cubic PdPtYZr (space group No. 216) / optB86b-vdW / density of states N(E) averaged over approximately EF ± 0.2 eV: 0.810 states/eV per atom / average Fermi velocity: 4.325 10⁵ m/s
tetragonal AlGaSc (space group No. 139) / r2SCAN+rVV10 (remark: doubtful: it includes the strain energy of another functional's geometry) / ΔEf: -0.59 eV atom⁻¹
orthorhombic lanthanum oxide (space group No. 62) / r2SCAN+D3(BJ)-ATM / static dielectric constant κ: 37.0 [measured: La2O3 (P-3m1): static permittivity 30 (approximate)]
orthorhombic BaIS (space group No. 71) / GGA-PBEsol / cell volume per atom: 37.7 Å³/atom
orthorhombic AlCuSeTe (space group No. 24) / SCAN+rVV10 / ΔEf: -0.51 eV atom⁻¹
rhombohedral Ac3H3Li2NaSb3 (space group No. 146) / r²SCAN / K0: 53 GPa
AgZn2Ga (space group R3m), +2.25% shear strain between [1-100] and [11-20] / r2SCAN+rVV10 / density of states N(E) averaged over approximately EF ± 0.2 eV: 0.263 states/eV per atom / average Fermi velocity: 10.35 10⁵ m/s
ceria (CeO2), +1.5% axial strain in the [001] direction / r²SCAN / energy difference ΔE with respect to the unstrained lattice: 2.641 meV/atom / σ (uniaxial, tension positive): 4.663 GPa
tetragonal K2RbS4W (space group No. 121) / MS-B86bl / ΔEf: -0.91 eV atom⁻¹
tetragonal zirconium monotelluride (space group No. 129), +2.4% biaxial (001) strain at constant perpendicular cell length / rVV10 / energy difference ΔE with respect to the unstrained lattice: 17.78 meV/atom / mean in-plane stress σ∥ (positive = tensile): 4.336 GPa
tetragonal Ba3Se6Ti2 (space group No. 139) / r²SCAN (remark: doubtful; without LO-TO splitting) / highest phonon wavenumber at q = 0 (without LO–TO splitting): 284 cm^-1
orthorhombic CN2V3 (space group No. 38) / TM / density of states N(E) averaged over approximately EF ± 0.2 eV: 0.279 states/eV per atom
Ca4SbTe2Cl (space group I4/mmm) / PET-MAD-S 1.6 (machine-learned potential) / ΔEf: -1.85 eV atom⁻¹
tetragonal Ag2Ru5 (space group No. 139) / r²SCAN / length of lattice vector a: 2.708 angstrom / length of lattice vector c: 27.84 angstrom / D_calc: 11.73 g/cm³ / avg. NN distance rNN: 2.646 angstrom
chalcopyrite cadmium germanium arsenide, +2.4% shear deformation between [001] and [110] / r²SCAN / lowest zone-center optical phonon frequency (negative if imaginary): 46.60 cm^-1
orthorhombic ClH3Sn (space group No. 36), at 4 GPa / LMBJ / calculated Eg^dir: 5.835 eV
trigonal BeMgO4Zn2 (space group No. 156) / GGA-PBEsol / electron effective mass m*: 0.30 m₀
rhombohedral tellurium disulfide (space group No. 166), -3% biaxial (0001) strain at constant perpendicular cell length / DD-PBE0 / calculated Eg^dir: 0.933 eV
tetragonal Co2NbSi2 (space group No. 139), (100) biaxial strain, ε = +2.4% / GGA-PBEsol / density of states N(E) averaged over approximately EF ± 0.2 eV: 0.523 states/eV per atom / energy difference ΔE with respect to the unstrained lattice: 16.39 meV/atom / mean in-plane stress σ∥ (positive = tensile): 8.363 GPa
hexagonal Rh3W (space group No. 194) / r²SCAN / ab-plane electron-phonon resistivity at room temperature: 23.12 micro-ohm cm / 300 K lattice-scattering resistivity along c: 19.06 micro-ohm cm / EPC constant λ: 0.413 / mean free path le of conduction electrons at room temperature: 6.514 nm
rhombohedral Br6CdLi2Sn (space group No. 146) / MACE-MPA-0 (machine-learned potential) / lowest zone-center optical phonon frequency (negative if imaginary): 44.73 cm^-1
orthorhombic AlTa (space group No. 65) / HSE / density of states N(E) averaged over approximately EF ± 0.2 eV: 0.289 states/eV per atom / average Fermi velocity: 7.307 10⁵ m/s
tetragonal HfSi2Ta2Zr (space group No. 107) / vdW-DF-cx (remark: doubtful: it includes the strain energy of another functional's geometry) / ΔEf: -0.71 eV atom⁻¹
tetragonal Cr2CuMnN (space group No. 123) / HSE / K0: 39 GPa
SiSe2 (space group Ibam), at 4 GPa / rVV10 / calculated energy band gap: 0.86 eV [measured: SiSe2 (phase not stated) at ambient pressure: band gap 2.4 eV]
Nb3TaMo4 (space group P4/mmm) / GGA-PBEsol / K0: 236 GPa
HfTiC2 (space group Pmmn), on the lattice of HfZrC2 / r²SCAN / EPC constant λ: 0.398 / mean free path le of conduction electrons at room temperature: 8.466 nm
tetragonal BaInLiSb2 (space group No. 119) / PBEsol+D3(BJ) (remark: doubtful: it includes the strain energy of another functional's geometry) / ΔEf: -0.66 eV atom⁻¹
orthorhombic yttrium orthovanadate (space group No. 63) / r²SCAN / D_calc: 3.780 g/cm³ / avg. NN distance rNN: 1.798 angstrom / length of lattice vector a: 5.789 angstrom / b-axis length: 8.633 angstrom / length of lattice vector c: 7.167 angstrom / shortest V nearest-neighbor distance: 1.675 angstrom [measured: YVO4 (I41/amd): density 4.22 g/cm³ (298 K)]
orthorhombic gallium(III) sulfide (space group No. 36) / MACE-MPA-0+D3(BJ) (machine-learned potential) / ΔEf: -0.73 eV atom⁻¹ [measured: Ga2S3 (Cc): formation enthalpy -516 kJ/mol (298 K, thermochemical tables)]
trigonal LaO6SbZr (space group No. 149) / r²SCAN / length of lattice vector a: 5.419 angstrom / length of lattice vector c: 5.141 angstrom / D_calc: 5.688 g/cm³ / avg. NN distance rNN: 2.058 angstrom
cubic Cu2GeZr (space group No. 225) / PET-OMAD-S (machine-learned potential) / cell volume per atom: 14.7 Å³/atom